Within DFT (PBEsol), Hf1 Mo1 Na2 O6 (R3) is found to have a theoretical density of 5.774 g/cm^3, an average nearest-neighbor distance of 2.020 Å, a lattice parameter a of 5.514 Å, a c lattice constant of 13.64 Å and a mean Hf-site bond distance (CN = 3) of 2.032 Å. Hf2 O8 Si1 Zr1 (Amm2) was studied in AM05, where its calculated Eg (direct) equals 3.515 eV. Nb1 Y1 (Pm3̄m) was studied in DFT (PBEsol) (remark: doubtful), where its DOS at the Fermi level equals 1.944 states/eV per atom. Fe1 Pt1 (R3̄m) was studied in DFT (PBE), where its magnetic moment per atom equals 1.58 μB/atom. Experiment gives Fe1 Pt1 (P4/mmm) a saturation moment per atom of 1.7 μB (magnetization). Ag2 Nb1 O6 Ta1 (R3) was studied in HSE06@PBE, where its calculated Eg (direct) equals 4.034 eV. Ru2 Si4 Ta1 Ti1 (P2/m) was studied in r2SCAN meta-GGA, where its density of states within about 0.2 eV of the Fermi energy equals 0.491 states/eV per atom. cadmium oxide (CdO) (Fm3̄m) was studied in r2SCAN meta-GGA, where its volume per atom equals 13.2 Å³/atom. In experiments on it, the volume is 12.94 Å³/atom (diffraction). BaSrGe2S6 (P-6m2) was studied in DFT (PBEsol), where its theoretical density equals 4.192 g/cm^3, its average nearest-neighbor distance equals 2.575 Å, its lattice parameter a equals 6.608 Å, its c lattice constant equals 5.892 Å and its mean Ge-site bond distance (CN = 6) equals 2.393 Å.